First-principles data

Compound & Symmetry & Theory & Remark & Formation energy [eV per atom] & experiment \\
\hline
Ni2Si & Fm-3m & r2SCAN & - & -0.38 & Ni2Si (orthorhombic, Pnma): formation enthalpy -34.1 kcal/mol (298 K) \\
NiW2 & Fm-3m & MACE-MPA-0 (machine-learned potential) & - & 0.78 & - \\
Mg2ScNbO6 & Pmm2 & PBEsol & - & -2.70 & - \\
V2NbTa2C5 & Imm2 & r2SCAN & - & -0.63 & - \\
Cu3In4 & I4/mmm & r2SCAN & - & 0.05 & - \\
MnTe2 & Pa-3 & PET-OMat-S (machine-learned potential) & doubtful: it includes the strain energy of another functional's geometry & -0.15 & formation enthalpy -125 kJ/mol, or -0.431 eV per atom (at 298 K, from electromotive forces at 300–450 K) \\
CuTaO3 & R-3c & MACE-MPA-0+D3(BJ) (machine-learned potential) & - & -2.15 & - \\
Sc2Ni2SnTe & R3m & PBE & doubtful: it includes the strain energy of another functional's geometry & -0.74 & - \\
In2AsSb & P-4m2 & r2SCAN & - & -0.30 & - \\
TaVO5 & I4mm & TPSS & doubtful: it includes the strain energy of another functional's geometry & -2.35 & - \\
Mg4PI5 & P-62m & PET-OMAD-S (machine-learned potential) & - & -0.93 & - \\
ScTaO4 & P-4m2 & PBE & - & -3.05 & - \\
Fe2PBr & R3m & PBE & - & 0.10 & - \\
ZnCdGa4Se8 & C2 & PBEsol & - & -0.58 & - \\
TaCu5 & P6_322 & PET-MAD-S 1.6 (machine-learned potential) & - & 0.16 & - \\
Zn4SeTe3 & P-4m2 & PET-OMAD-S (machine-learned potential) & - & -0.46 & - \\
Ag2CoSn & Pm & PBE & - & 0.18 & - \\
ZrWHf2N4 & P-3m1 & PBE & - & -1.11 & - \\
Hg4STe3 & Pmm2 & LDA & doubtful: it includes the strain energy of another functional's geometry & -0.12 & - \\
TaNbN2 & P-6 & PBEsol & - & -1.37 & - \\
NaBa4Sb3O & I4/mcm & PBEsol & - & -1.45 & - \\
HfC & P6_3mc & vdW-DF2 & doubtful: it includes the strain energy of another functional's geometry & -0.63 & HfC (B1, Fm-3m): formation enthalpy -230.3 kJ/mol, or -1.193 eV/atom (298 K) \\
Mg2Hg2SSeTe2 & P4mm & rev-vdW-DF2 & - & -0.54 & - \\
Fe2Ga3Al3 & P2/m & PET-OMat-S (machine-learned potential) & - & -0.28 & - \\